Simulation summary

Within HSE06@PBE, hexagonal WSSe (P6̄m2) (-2.4% equibiaxial strain in (0001)) is found to have a theoretical lowest direct bandgap of 2.289 eV. When WSSe (alloy, P63/mmc) is measured, the optical gap is 1.77 eV (1 layer, micro-photoluminescence peak).

Within HSE06@PBE, cubic GaTlK₂Br₆ (Fm3̄m) is found to have a theoretical lowest direct bandgap of 2.637 eV.

monoclinic Al₄In₄As₇Sb (Pm) (-0.5% equibiaxial strain in (001)) was studied in HSE06@PBE, where its theoretical lowest direct bandgap equals 0.924 eV.

orthorhombic IrTaS₄ (Pmn2₁) (+1.6% equibiaxial strain in (001)) was studied in HSE06@PBE, where its theoretical lowest direct bandgap equals 1.198 eV.

trigonal In₆P₅As (P3m1) was studied in HSE06, where its theoretical lowest direct bandgap equals 0.943 eV.

Within HSE06@PBE, Cd3Zn3S4Se2 (P3m1) (-2% biaxial strain in the (0001) plane) is found to have a theoretical lowest direct bandgap of 1.433 eV.

Within PBE0@PBE, CdSn2O5 (Cmcm) is found to have a theoretical lowest direct bandgap of 2.634 eV.

cubic caesium cadmium bromide (Pm3̄m) (cell parameters taken from CsPbBr₃) was studied in HSE06@PBE, where its theoretical lowest direct bandgap equals 1.584 eV. Experimentally, unstrained CsCdBr3 (P63/mmc) has an optical gap of 4.1 eV (experimental value quoted from earlier work).

LiI (Fm-3m) was studied in PBE+D3, where its theoretical lowest direct bandgap equals 4.421 eV. As measured, it has a band gap of 6.0 eV.

SrAl2ZrO6 (Imm2) was studied in HSEsol, where its theoretical lowest direct bandgap equals 5.054 eV.

AlNbO4 (Pnc2) (-1.5% biaxial strain in the (100) plane) was studied in PBEsol, where its theoretical lowest direct bandgap equals 3.373 eV.

rock salt rubidium iodide (under an applied pressure of 1 GPa) was studied in GW (G0W0@LDA), where its theoretical lowest direct bandgap equals 5.988 eV. As measured, RbI (rocksalt, Fm-3m) at ambient pressure has a band gap of 6.1 eV.

Within PW91, Ga4P3As (Cm) is found to have a theoretical lowest direct bandgap of 1.142 eV.

orthorhombic Sb2Se3 (Pnma) (+3% biaxial strain in the (100) plane) was studied in HSE06@PBE, where its theoretical lowest direct bandgap equals 1.462 eV. In the lab, unstrained Sb2Se3 (orthorhombic, Pnma) shows a smallest direct gap of 1.17 eV (298 K).

A nanosheet of boron antimonide was studied in PBEsol+D3(BJ), where its theoretical lowest direct bandgap equals 0.403 eV.

Within GW (G0W0@PBE), BN (Fmm2) is found to have a theoretical lowest direct bandgap of 6.247 eV. When BN (hexagonal (layered), P63/mmc) is measured, the smallest direct gap is 6.42 eV (film, 300 K, photocurrent excitation spectroscopy).